Computed values

Compound, Symmetry, System, Theory, Result, expt.
TaWSe4, P-6m2, +1% biaxial strain in the (0001) plane, r2SCAN, density of states within about 0.2 eV of the Fermi energy 0.396 states/eV per atom, -
Co3FeNi, "Cm, no. 8", -2.25% biaxial strain in the (001) plane, PBEsol, total magnetic moment per atom 1.57 μ_B/atom, -
Hg4S2SeTe, "Fmm2, no. 42", -, PBEsol, ΔHf 0.11 eV per atom, -
GaIn3SSe3, -, "ultrathin sheet, +1.2% biaxial strain in its plane", PBE, total energy per atom referenced to zero strain 1.638 meV/atom; mean normal membrane stress (tension positive) 0.810 N/m, -
CdTe4Zn3, "P63mc, no. 186", -, PBE, calculated Eg^dir 1.153 eV, -
CdMg2O6Zn3, "P3m1, no. 156", -1.2% biaxial strain in the (11-20) plane, r2SCAN+D4, orientationally averaged effective hole mass (harmonic average) 1.180 m_e, -
Mg2O6SiSn, "R3, no. 146", -, PBE, electron effective mass m* 0.36 m_e, -
Ga5InN6, "Cm, no. 8", +3% uniaxial strain along [001], LDA, orientationally averaged effective hole mass (harmonic average) 0.417 m_e; total energy per atom referenced to zero strain 10.46 meV/atom; applied uniaxial stress (σ > 0 for tension) 9.510 GPa, -
MnPtO3, R3c, -, PET-OMat-S (machine-learned potential), bulk modulus B 164 GPa, -
Co6NbTa, "P4/mmm, no. 123", at 8 GPa, PBE, V/N 11.7 Å3/atom, -
Na2NiAlF7, Imma, +3.6% shear strain between [100] and [001], r2SCAN, largest local magnetic moment (spin contribution) 1.723 μ_B, "unstrained Na2NiAlF7 (phase not stated): ordered moment = 1.1 μB (for Ni, 4.2 K, neutron diffraction)"
wurtzite gallium phosphide, "P63mc, no. 186", -, GFN1-xTB (tight binding), V/N 22.5 Å3/atom, GaP (F-43m): volume = 20.24 Å³/atom (diffraction)
NbO10Ta3, "Pmm2, no. 25", +1.5% biaxial strain in the (001) plane, HSE06@PBE, calculated Eg^dir 4.161 eV, -
manganese thiochromite (MnCr2S4), "C2/m, no. 12", -, r2SCAN, largest local magnetic moment (spin contribution) 4.116 μ_B, "MnCr2S4 (Fd-3m): ordered moment = 4.7 μB (powder, for Mn, 4.2 K, neutron diffraction)"
AlC2Hf, "R-3m, no. 166", -, optB88-vdW, density of states within about 0.2 eV of the Fermi energy 0.544 states/eV per atom; avg. Fermi velocity vF 4.515 10⁵ m/s, -
wurtzite aluminum antimonide, -, -, PBE+D4, calculated Eg^dir 1.026 eV, AlSb (F-43m): smallest direct gap = 2.3 eV (300 K)